{"formula": "cubic In2V2O7 (indium vanadium oxide)", "sg": "Fd-3m, cubic", "xc": "HSE06", "theoretical minimum direct energy gap [eV]": 2.64}
{"formula": "Tl3PmCl6", "sg": "P21/c", "case": "(010) surface", "xc": "r2SCAN+rVV10", "γ_surf [J m⁻²]": 0.23}
{"formula": "Sc6(CN2)3N4", "sg": "R-3m", "xc": "r2SCAN", "E_f [eV per atom]": -1.32}
{"formula": "cubic CoNi6Ge (cobalt nickel germanide)", "sg": "Fm-3m, cubic", "xc": "r2SCAN", "theoretical energy gap [eV]": 0.00}
{"formula": "orthorhombic BeScB3O7", "sg": "C222_1, orthorhombic", "xc": "HSE06", "volume per atom [A^3/atom]": 8.0}
{"formula": "monoclinic Cr5IrTa6O24 (chromium iridium tantalum oxide)", "sg": "P2/m, monoclinic", "xc": "r2SCAN+U", "G-modulus [GPa]": 107, "Young's modulus E [GPa]": 279}
{"formula": "rhombohedral LiPbZnTaO6", "sg": "R3, rhombohedral", "xc": "r2SCAN+rVV10", "E_f [eV per atom]": -2.09}
{"formula": "monoclinic intermetallic Na2PtCuSn2", "sg": "P2_1/c, monoclinic", "case": "(011) face", "xc": "r2SCAN", "adsorption energy of intact CO2 (r²SCAN) [eV]": -0.96}
{"formula": "Ca2RuO4", "sg": "Pbca", "case": "(001) surface", "xc": "r2SCAN", "ionization potential (IP) [eV]": 2.73}
{"formula": "monoclinic As2TeS2", "sg": "P2_1/c, monoclinic", "case": "H at an interstitial site", "xc": "the study of a defect (r2SCAN+rVV10, against HSE06's band edges)", "E_form (mid-gap Fermi level, growth conditions favoring the defect) [eV]": 1.37}
{"formula": "orthorhombic RbCuSe (rubidium copper selenide)", "sg": "Pnma, orthorhombic", "xc": "r2SCAN+rVV10", "incompressibility [GPa]": 19}
{"formula": "triclinic Ba7LaMnNb15O48", "sg": "P1, triclinic", "xc": "r2SCAN", "crystallographic density D_x [g/cm³]": 5.52, "energy relative to the most stable decomposition products [meV/atom]": 20, "atomisation energy per atom [eV per atom]": 6.61}
{"formula": "tetragonal LaAlN2 (lanthanum aluminum nitride)", "sg": "I-42d, tetragonal", "xc": "HSE06+D3", "volume per atom [A^3/atom]": 13.4}
{"formula": "rhombohedral Zn2InS4 (zinc indium sulfide)", "sg": "R-3m, rhombohedral", "case": "(0001) face", "xc": "r2SCAN+rVV10", "WF [eV]": 7.09}
{"formula": "tetragonal Zr2Te (zirconium telluride)", "sg": "P4/nmm, tetragonal", "case": "(001) face", "xc": "PBEsol", "γ_surf [J m⁻²]": 0.21}
{"formula": "trigonal intermetallic CsLiCuBi", "sg": "P-3m1, trigonal", "xc": "r2SCAN+rVV10", "volume per atom [A^3/atom]": 33.0}
{"formula": "Gd2S3-type Sc2O3", "sg": "Pnma, orthorhombic", "xc": "r2SCAN", "incompressibility [GPa]": 182, "observed": "Sc2O3 (Ia-3): bulk modulus = 189 GPa (powder, equation of state)"}
{"formula": "tetragonal Ir8ZnGa5As (iridium zinc gallium arsenide)", "sg": "P4mm, tetragonal", "xc": "r2SCAN", "net spin moment [μ_B/atom]": 0.00}
{"formula": "orthorhombic Lu2Cr3O12 (lutetium chromium oxide)", "sg": "Fddd, orthorhombic", "xc": "r2SCAN", "volume per atom [A^3/atom]": 13.3}
{"formula": "triclinic Zr6VBr11 (zirconium vanadium bromide)", "sg": "P-1, triclinic", "xc": "r2SCAN+rVV10", "E_f [eV per atom]": -1.28}
{"formula": "monoclinic SrAl2O4", "xc": "r2SCAN+rVV10", "volume per atom [A^3/atom]": 13.5, "observed": "volume = 13.71 Å³/atom (diffraction)"}
{"formula": "tetragonal LaCuAs2 (lanthanum copper arsenide)", "sg": "P4/nmm, tetragonal", "xc": "r2SCAN+rVV10", "net spin moment [μ_B/atom]": 0.00}
{"formula": "tetragonal BaCu3GeO", "sg": "I4/mmm, tetragonal", "xc": "r2SCAN+rVV10", "G-modulus [GPa]": 43, "Young's modulus E [GPa]": 112}
{"formula": "rhombohedral intermetallic Ni2Cu2Zn3Sn", "sg": "R-3m, rhombohedral", "case": "(01-18) face", "xc": "r2SCAN", "remark": "on (01−18), next to Cu and Ni, at a higher saddle than the lowest, with the bond at 1.25 Å", "transition-state energy E_TS for dissociative adsorption of H2 (r²SCAN) [eV]": -0.03}